| formula | space group | system | functional | calculated energy band gap [eV] | expt. |
|---|---|---|---|---|---|
| SnGeSi4 | Imm2 | - | mBJ | 0.9 | - |
| tetragonal Hf2NbTe2 | #139 | - | HSE06+D3(BJ) | 0.0 | - |
| tetragonal Ba2InO3F | #129 | +2% biaxial strain in (001), no Poisson relaxation | DFT (PBEsol) | 2.1 | unstrained Ba2InO3F (P4/nmm): band gap 4.28 eV (powder, diffuse reflectance) |
| double perovskite barium magnesium tungstate | - | - | M06 | 5.2 | - |